Computed values

* intermetallic MgY₂Rh in P4/mmm, Cu atom occupying a Mg lattice site, 1 in 8: HSE substitution energy E_sub 0.2 eV
* LiAlP₂S₆ in C2/c, free-standing 2D crystal, 2 layers: HSEsol ionisation energy 7.1 eV
* intermetallic MgY₄In₃, (100)-oriented film, about 10 Å thick ({110} on the underlying cubic axes), with Ga for the outermost In: GGA-PBEsol calculated electronic band gap 0.0 eV
* intermetallic CaCuBi in P6₃mc, (10-10) slab, 15.9 Å film: BEEF-vdW E_vac − E_CBM 4.0 eV
* zirconium titanium vanadium carbide (Zr₂TiVC₄) in R3m, W atom occupying a vanadium lattice site, 1 in 4: GGA-PBEsol density of states within about 0.4 eV of the Fermi energy 0.284 states/eV per atom
* ordered AuN₂Te₀.₅Se₀.₅ in P1: DFT-LDA (remark: doubtful: it includes the strain energy of another functional's geometry) E_mix (ref. AuN₂Te and AuN₂Se, both P-1) 2.526 meV per atom
* intermetallic CaYPt₂ in Fm-3m: r²SCAN calculated electronic band gap 0.0 eV
* CoPdPt2Se6 in R-3: PET-OMat-S (machine-learned potential) G_Hill 18.85 GPa, VRH Young's modulus 50.50 GPa, elastic stiffness c11 124.1 GPa, elastic stiffness c12 50.13 GPa, elastic stiffness c13 31.26 GPa, elastic stiffness c33 52.06 GPa
* scandium zinc silicide (Sc₆Zn₅Si) in Cmmm, (010) slab, 14.0 Å film: r²SCAN ⟨dNN⟩ 2.825 angstrom, z_max − z_min of the slab's atomic positions 11.96 angstrom, closest atom–atom distance 2.794 angstrom
* vanadium niobium molybdenum telluride (V₂NbMoTe₈) in Pmm2: PBEsol+DMFT largest paramagnetic-state d-shell local moment at long times 0.830 Bohr magnetons, highest instantaneous on-site magnetic moment of the d electrons 2.031 Bohr magnetons
* indium gallium nitride (In₅GaN₆) in P2, neutral N monovacancy (next to 4 In), 24-atom cell, from the pure elements: GGA-PBEsol (remark: doubtful: it relaxed to a cell whose proportions differ from the given one's by over 8%) defect formation enthalpy ΔHf 1.5 eV
* Ti2TaFe in P4/mmm, (110) surface, 10.5 Å film: HSE density of states within about 0.2 eV of the Fermi energy 0.620 states/eV per atom
* magnesium tantalum sulfide (MgTa₂S₄) in Imm2, Sb atom occupying a S lattice site (4-fold site), 1 in 20: TM (remark: doubtful: it includes the strain energy of another functional's geometry) substitution energy E_sub 3.1 eV
* TaPd in P4/nmm: MS-PBEl density of states within about 0.4 eV of the Fermi energy 0.562 states/eV per atom
* lithium bromide (LiBr) in P4₂/mnm, Se atom occupying a Br lattice site, 1 in 16: r²SCAN calculated largest energy gap near the Fermi level 3.727 eV, calculated E_LUMO − E_HOMO 1.078 eV [measured: undoped LiBr (Fm-3m): band gap = 7.9 eV]
* zinc-blende BeSe, Si atom occupying a Se lattice site, 1 in 27: MS1 total magnetization of the cell 1.997 Bohr magnetons, highest spin magnetic moment among all atomic sites 0.378 Bohr magnetons
* beta-InSe in P6₃/mmc, Nb atom occupying an In lattice site, 1 in 16: DD-PBE0 calculated largest energy gap near the Fermi level 0.970 eV, calculated E_LUMO − E_HOMO 0.970 eV, total magnetization of the cell 2 Bohr magnetons, highest spin magnetic moment among all atomic sites 1.293 Bohr magnetons [measured: undoped InSe (P63/mmc): band gap = 1.34 eV (single crystal, 17 K, optical absorption edge)]
* calcium hafnium oxide (Ca₂Hf₃O₈) in C2/m, (100) slab, 15.7 Å film: DFT-LDA ionisation energy 4.5 eV
* thorium telluride (Th₇Te₁₂) in P-6, neutral Te self-interstitial, 38-atom cell: HSE density of states within about 0.4 eV of the Fermi energy 0.205 states/eV per atom
* Cu₂GeS₃ in Imm2: r²SCAN mean atomic volume 18 Å^3/atom
* Cu₂SiTe₃ in Cm: r2SCAN+SOC density of states within about 0.4 eV of the Fermi energy 0.152 states/eV per atom
* intermetallic Pt₃AgCu₂Al₂ in Pmmm: r²SCAN length of lattice vector a 3.910 angstrom, cell parameter along the b axis 4.001 angstrom, unit-cell edge length c 7.187 angstrom
* ordered HfSnS₃.₅Se₀.₅ in Pm: r2SCAN+D3(BJ) length of lattice vector a 6.417 angstrom, cell parameter along the b axis 3.655 angstrom, unit-cell edge length c 12.00 angstrom
* tetragonal LaVO₄, In atom occupying a vanadium lattice site, 1 in 6: r²SCAN substitution energy E_sub 9.8 eV
* Ag₂HgGeSe₄ in I-42m, (100) slab, 5.9 Å film: SevenNet-0 (machine-learned potential) surface energy per unit area 0.3 J/m2
* intermetallic Ba₃Sr₂Ca in Cmmm, (100) slab, 9.9 Å film: r²SCAN ⟨dNN⟩ 4.100 angstrom, z_max − z_min of the slab's atomic positions 6.790 angstrom, closest atom–atom distance 3.955 angstrom
* magnesium telluride (MgTe) in R-3m, free-standing 2D crystal, 2 layers: HSE06+D3 calculated minimum vertical band gap 3.633 eV [measured: bulk MgTe (F-43m): band gap = 3.5 eV (quoted in the Experimental column of Table 1)]
* copper platinum bismuth sulfide (CuPtBiS₃) in P2₁2₁2₁, (001) slab, 6.2 Å film: HSE surface energy per unit area 0.3 J/m2
* intermetallic Cu₃Sn₂Bi in P6₃/mmc, In atom occupying a Sn lattice site, 1 in 12: r²SCAN length of lattice vector a 4.222 angstrom, unit-cell edge length c 15.19 angstrom, mean dopant–neighbour distance over the 6 closest atoms 2.752 angstrom, per-atom volume change ΔV/V0 -0.144 %
* cobalt boride (CoB) in Pnma, (110) slab, 3.9 Å film: r²SCAN net magnetic moment μ 0.3 Bohr magnetons per atom
* SiO₂ in P6₃22: r²SCAN mean atomic volume 16 Å^3/atom [measured: SiO2 (P3121): volume = 12.62 Å³/atom (diffraction)]
* hafnium selenide (HfSe₃) in P2₁/m, Mg atom occupying a Se lattice site (site 3 of 3), 1 in 24: r2SCAN+rVV10 length of lattice vector a 5.346 angstrom, cell parameter along the b axis 3.692 angstrom, unit-cell edge length c 9.440 angstrom, mean dopant–neighbour distance over the 4 closest atoms 2.756 angstrom, per-atom volume change ΔV/V0 -2.240 %